First-principles data

At the HSE06 level, NaZr2PTe2 (No. 166) (remark: without LO-TO splitting) shows a highest Γ-point phonon frequency of 358 cm^-1. As measured, GaTaO4 (P2/c) has a band gap of 4.61 eV (powder, diffuse reflectance). At the LDA level, gallium tantalate (No. 12) shows a computed E_gap of 4.1 eV. According to HISS, Ta5W4 (P-3m1) has a computed E_gap of 0.0 eV. According to optB88-vdW, ScInSSe (No. 160) has a computed smallest direct gap of 1.323 eV. At the r²SCAN level, Zr2VCr (No. 166) (remark: doubtful) shows a ΔEf of 0.1 eV atom⁻¹. According to r2SCAN+D3(BJ)+SOC, La2IrAg (No. 123) has a DOS within ~0.2 eV of EF of 0.695 states/eV per atom and a Fermi velocity averaged over the Fermi surface of 5.623 10⁵ m/s. According to r²SCAN, LaMn2Si2 (I4/mmm) (remark: doubtful; without LO-TO splitting) has a highest Γ-point phonon frequency of 355 cm^-1. According to PBEsol, VRuPtPd (No. 47) (remark: without LO-TO splitting) has a highest Γ-point phonon frequency of 230 cm^-1. According to PBEsol, SnCd3STe3 (No. 6) (in the unit cell of SnGe3STe3) has a lowest ω_opt(Γ) (< 0 if imaginary) of 22.95 cm^-1. According to PBEsol, VRuBi (No. 216) has a lowest ω_opt(Γ) (< 0 if imaginary) of 167.9 cm^-1. According to HISS, Hf5Hg (No. 123) has a DOS within ~0.2 eV of EF of 0.859 states/eV per atom. According to TASK, NaLiIn2Te4 (I-4) has a computed smallest direct gap of 2.560 eV.